- Ga2Ir3Zr (space group P4/mmm), at p = 5 GPa: r²SCAN-L cell volume per atom 15.0 A^3/atom
- LaYRh2In4 (space group C2/m), at 4.5 GPa: PBEsol cell volume per atom 20.8 A^3/atom
- Rb2InGaAs2O (space group Cm): PET-OMAD-S+D3(BJ) (machine-learned potential) cell volume per atom 24.0 A^3/atom
- LiLuSSe (space group C2/m): PBEsol cell volume per atom 22.2 A^3/atom
- CsNa2Se4V (space group I-42m): PBEsol cell volume per atom 30.9 A^3/atom
- SnPt4S3Se7 (space group P3m1): rev-vdW-DF2 cell volume per atom 20.9 A^3/atom
- Zr3NiLiCuAl3 (space group P-62c): r2SCAN cell volume per atom 16.6 A^3/atom
- rock-salt yttrium(III) nitride, +0.75% [001] uniaxial strain: MS2 cell volume per atom 14.6 A^3/atom [measured: unstrained YN (Fm-3m): volume 14.50 Å³/atom (diffraction)]
- C4HfSiTi2 (space group P3m1): r2SCAN cell volume per atom 13.0 A^3/atom
- Cd3Mg2Te5 (space group R3m), +2.4% equibiaxial strain in (0001): PBEsol cell volume per atom 34.8 A^3/atom
- carbon bisulfide (space group P42/mnm): rVV10 cell volume per atom 25.8 A^3/atom
- C7Ge2Sn3 (space group P3m1): r2SCAN cell volume per atom 13.3 A^3/atom
- InNbSiTa (space group P-3m1): PBEsol cell volume per atom 18.8 A^3/atom
- D022 niobium trialuminide: PBEsol cell volume per atom 15.7 A^3/atom
- BaEr2NiO5 (space group Immm): PET-OMat-S (machine-learned potential) cell volume per atom 13.7 A^3/atom [measured: volume 13.53 Å³/atom (diffraction)]
- ClEuF (space group P4/nmm), -1% [001] uniaxial strain: MACE-MPA-0 (machine-learned potential) cell volume per atom 19.1 A^3/atom
- Si3Ti2V (space group Amm2): r2SCAN cell volume per atom 13.9 A^3/atom
- Al2As5B2In (space group P1), P1 ordering, 63% unlike pairs: MACE-MPA-0 (machine-learned potential) cell volume per atom 20.4 A^3/atom
- CaIrRh3Sr (space group R3m), +1% equibiaxial strain in (11-20): PET-MAD-S 1.6 (machine-learned potential) cell volume per atom 18.6 A^3/atom
- CdO6Pb2Se (space group Fm-3m): vdW-DF-cx cell volume per atom 13.4 A^3/atom
- NiSiV (space group Pnma): HSE06 cell volume per atom 11.8 A^3/atom
- EuZnIn (space group Imm2), +0.8% biaxial strain in the (001) plane: HSE06 cell volume per atom 26.7 A^3/atom
- AgS7Sc5Se (space group R3m): r2SCAN cell volume per atom 22.5 A^3/atom
- chromium titanium aluminium carbide (space group P63/mmc): MACE-MPA-0 (machine-learned potential) cell volume per atom 10.7 A^3/atom